Calculated properties

Task: estimate the GGA-PBE result for Mg3Se2S (Imm2).
Answer: Θ<sub>D</sub> (elastic) 280.6 K

Measurements on HgSe (F-43m) find a volume of 27.98 Å³/atom (diffraction).
Task: estimate the GGA-PBEsol result for zinc-blende HgSe.
Answer: V/N 28.9 Å³ per atom

Q: What does r²SCAN+rVV10 give for CoNi<sub>3</sub>Si<sub>4</sub> (Pm, No. 6) (using the PtNi<sub>3</sub>Si<sub>4</sub> cell parameters)?
A: The density of states within about 0.2 eV of the Fermi energy is 0.290 states/eV per atom.

Task: estimate the CHGNet 0.3.0 (machine-learned potential) result for InGaAsSb (P3m1, No. 156) (remark: without LO-TO splitting).
Answer: top zone-centre optical mode 151 cm⁻¹